Computed values

GGA-PBE run on Te3MoO12 (space group R-3), +1% biaxial strain in the (0001) plane finished: strain energy Es = 1.310 meV per atom, average in-plane stress (tensile positive) = 1.940 GPa
GGA-PBE run on Cd2SbCl (space group R-3m, rhombohedral), on the lattice of Cd2AsCl finished: electronic density of states near the Fermi level (within about 0.2 eV) = 0.292 states/eV per atom, avg. Fermi velocity vF = 7.098 10⁵ m/s
PET-OMAD-S (machine-learned potential) run on ZnPtF6 (space group R-3) finished: cell volume per atom = 13 A^3/atom; vs measured: volume 12.37 Å³/atom (diffraction)
PET-OMAD-S+D3(BJ) (machine-learned potential) run on GaAlSb2 (space group P-4m2, tetragonal) finished: cell volume per atom = 28 A^3/atom
LDA run on GeSi2O6 (space group C2, monoclinic), +1.2% biaxial strain in the (010) plane finished: cell volume per atom = 12 A^3/atom
PET-OMat-S (machine-learned potential) run on Mo6GaAl (space group Pm-3, cubic) finished: Hill-averaged shear modulus GH = 98.58 GPa, modulus of elasticity (Hill average) = 256.4 GPa, elastic constant C11 = 369.2 GPa, elastic constant C12 = 136.5 GPa, elastic constant C44 = 88.22 GPa
PET-OMAD-S (machine-learned potential) run on Zn4GeSi3N8 (space group P-4), -0.8% biaxial strain in the (110) plane finished: cell volume per atom = 10 A^3/atom
PBE0@PBE run on La2WO6 (space group P212121), +1% uniaxial strain along [010] finished: calculated band gap Eg = 5.9 eV
GGA-PBE run on CuSbSe2 (space group R3m, rhombohedral) finished: enthalpy of formation = 0.0 eV/atom; vs measured: CuSbSe2 (Pnma): formation enthalpy -98.49 kJ/mol, or -0.2552 eV/atom (powder, 298 K, EMF)
LDA run on SnGeSe2 (space group Pmc21) finished: calculated minimum direct band gap = 0.801 eV
vdW-DF-cx run on ZrPtS4 (space group P2/m) finished: cell volume per atom = 20 A^3/atom
MS2 run on BAlAsBi (space group R3m) (remark: doubtful: it includes the strain energy of another functional's geometry) finished: enthalpy of formation = 0.1 eV/atom
PET-OMat-S (machine-learned potential) run on PbZn2PAs (space group P4mm, tetragonal) finished: lowest ω_opt(Γ) (< 0 if imaginary) = 37.96 cm-1
LDA run on In3Ga2P5 (space group I-4m2, tetragonal), +2.4% uniaxial strain along [100], other dimensions held finished: calculated minimum direct band gap = 0.728 eV
rev-vdW-DF2 run on Hg6S5Se (space group P-4m2, tetragonal) finished: cell volume per atom = 27 A^3/atom
MACE-MPA-0 (machine-learned potential) run on Ta2MoVC4 (space group C2/m, monoclinic), +1% biaxial strain in the (001) plane finished: cell volume per atom = 11 A^3/atom